Formula, Symmetry, Functional, Remark, Result, measured
rhombohedral Hf2BN, R-3m, PET-OMAD, -, (∂P/∂T)_V at room temperature (MLIP) 3.87 MPa/K, -
orthorhombic SiSe, Pnma, vdW-DF-cx, -, E_f -0.17 eV per atom, -
monoclinic Al2VO4(PO4), C2, PBE0, -, calculated E_gap 6.17 eV, -
orthorhombic HfZrRh, Fmmm, r²SCAN, -, mass per unit volume 10.51 g/cm3; signed distance to the hull of all other phases (positive above) 40 meV atom⁻¹; E_coh 6.42 eV per atom; electronic density of states at the Fermi level N(EF) 1.13 per eV per atom, -
Zr2SnC MAX phase, -, r²SCAN, -, mean atomic volume 18.1 Å3/atom, -
monoclinic NaLi3S2, P21/m, "Pollmann-Büttner model on r2SCAN+rVV10, with the ions' screening", -, phonon-screened direct-exciton binding energy Eb 0.0791 eV; phonon-screened direct exciton radius 9.2 Å, -
tetragonal LuAu2, I4/mmm, r²SCAN, -, highest Γ-point phonon frequency without LO–TO splitting 129 cm⁻¹, -
β-Li3TaO4, C2/c, r²SCAN, -, mean atomic volume 9.3 Å3/atom, volume 9.39 Å³/atom (diffraction)
tetragonal LuRh2Sn, I4/mmm, r²SCAN, -, calculated E_gap 0.00 eV, -
ferruccite (NaBF4), -, r²SCAN, -, mass per unit volume 2.62 g/cm3; signed distance to the hull of all other phases (positive above) -196 meV atom⁻¹; E_coh 4.98 eV per atom, density 2.47 g/cm³ (293.15 K)
trigonal BiMoO4(IO3), P3, vdW-DF-cx, -, magnetization M 0.00 μ_B/atom, -
orthorhombic Li2TiO3, Imm2, G0W0 with the Bethe-Salpeter equation (from r2SCAN), "estimated for the indirect exciton, with the direct one at 4.18 eV", calculated optical gap E_opt from G_0W_0 plus the Bethe-Salpeter equation 4.04 eV, -